Computed values

According to revTPSS, NbNi3 in Pmmn has a formation energy from the elements of -0.31 eV per atom. Experimentally, NbNi3 (Pmmn) has a formation enthalpy of -130 kJ/mol (give or take 0.049, by calorimetry). At the r²SCAN0 level, nickel niobate (NiNb2O6) in Pbcn, no. 60 shows a formation energy from the elements of -2.75 eV per atom. According to B3LYP, spinel-type potassium zinc cyanide has a formation energy from the elements of -0.27 eV per atom. Experimentally, it has a formation enthalpy of -100 kJ/mol (298 K). According to rev-vdW-DF2, YAuGe in P63mc, no. 186 has a formation energy from the elements of -0.88 eV per atom. At the PBE level, α-TiPd shows a formation energy from the elements of -0.55 eV per atom. According to r2SCAN, cesium carbonate (Cs2CO3) in P21/c, no. 14 has a formation energy from the elements of -1.88 eV per atom. As measured, it has a formation enthalpy of -1127 kJ/mol. According to BEEF-vdW, α-anhydrous borax has a formation energy from the elements of -2.35 eV per atom. In the lab, it shows a formation enthalpy of -3291 kJ/mol (triclinic, 298 K). At the rev-vdW-DF2 level, calcium carbide (CaC2) in I4/mmm, no. 139 shows a formation energy from the elements of -0.08 eV per atom. Experimentally, CaC2 (I4/mmm) has a formation enthalpy of -14.2 kcal/mol (298 K). At the optB88-vdW level, 1T-vanadium diselenide in P-3m1, no. 164 shows a formation energy from the elements of -0.72 eV per atom. At the rVV10 level, Na7Co2O6 in C2/c, no. 15 shows a formation energy from the elements of -1.42 eV per atom. According to r²SCAN+D4, lutetium nickel borocarbide (LuNi2B2C) in I4/mmm, no. 139 has a formation energy from the elements of -0.57 eV per atom. At the HSEsol level, RuIn3 in P42/mnm, no. 136 shows a formation energy from the elements of -0.30 eV per atom. According to RPBE, molybdenum borocarbide (Mo2BC) in Cmcm, no. 63 has a formation energy from the elements of -0.24 eV per atom. At the optB86b-vdW level, zinc-blende BeSe in F-43m shows a formation energy from the elements of -0.84 eV per atom. According to r²SCAN0, Cd4P2I3 in Pbca, no. 61 has a formation energy from the elements of -0.53 eV per atom. According to revPBE, mercury(I) sulfate (Hg2SO4) in P2/c, no. 13 has a formation energy from the elements of -0.79 eV per atom. In the lab, it shows a formation enthalpy of -743.09 kJ/mol (298 K). At the SCAN level, delafossite copper gallium oxide shows a formation energy from the elements of -1.49 eV per atom. According to HSE06, KAl3(SO4)2(OH)6 in R-3m, no. 166 has a formation energy from the elements of -1.92 eV per atom. As measured, it has a formation enthalpy of -5169.7 kJ/mol (298.15 K). At the PBE0 level, cubic CaTiO3 in Pm-3m shows a formation energy from the elements of -3.24 eV per atom. When CaTiO3 (Pnma) is measured, the formation enthalpy is -3.4422 eV/atom (298 K). According to B3LYP, cubic thoria has a formation energy from the elements of -4.25 eV per atom. In experiments on ThO2 (Fm-3m), the formation enthalpy is -1226.4 kJ/mol (fluorite, 298 K, combustion calorimetry). At the revPBE+D3 level, zinc phosphorus trisulfide (Zn2P2S6) in C2/m, no. 12 shows a formation energy from the elements of -0.46 eV per atom. At the optB86b-vdW level, iridium diselenide (IrSe2) in Pnma, no. 62 shows a formation energy from the elements of -0.32 eV per atom. At the rev-vdW-DF2 level, mullite-type BiMn2O5 shows a formation energy from the elements of -1.75 eV per atom. According to PBE+D3, wakefieldite (yttrium orthovanadate) has a formation energy from the elements of -3.06 eV per atom. According to RPBE, dinickel boride (Ni2B) in I4/mcm, no. 140 has a formation energy from the elements of -0.27 eV per atom. In the lab, it shows a formation enthalpy of -63.8 kJ/mol (tetragonal, 298 K). At the PBEsol level, NaSb in P21/c, no. 14 shows a formation energy from the elements of -0.31 eV per atom. Experiment gives it a formation enthalpy of -66.2 kJ/mol (at 298 K). According to PBEsol, Mn4Nb2O9 in P-3c1, no. 165 has a formation energy from the elements of -1.98 eV per atom. At the PET-OMATPES (a learned potential that was trained on r²SCAN), at its own relaxed structure and not DFT's level, otavite (cadmium carbonate) shows a formation energy from the elements of -1.46 eV per atom. Experimentally, CdCO3 (R-3c) has a formation enthalpy of -750.6 kJ/mol (otavite, 298 K). According to r2SCAN, cerium monosilicide (CeSi) in Pnma, no. 62 has a formation energy from the elements of -0.74 eV per atom. At the BLYP level, monoclinic potassium hexafluoroyttrate shows a formation energy from the elements of -3.48 eV per atom. At the PBEsol level, η-AuSn4 in Ccce, no. 68 shows a formation energy from the elements of -0.11 eV per atom. Experiment gives AuSn4 (η, Aea2) a formation enthalpy of -38.7 kJ/mol (273 K). At the r2SCAN level, ZnMn2O4 in I41/amd shows a formation energy from the elements of -1.99 eV per atom. As measured, ZnMn2O4 (I41/amd) has a formation enthalpy of -1337 kJ/mol (hetaerolite, 298.15 K).